[r2SCAN meta-GGA] vanadium trifluoride (R-3c, #167): cell volume per atom = 12.5 A^3/atom [measured: volume = 12.95 Å³/atom (diffraction)]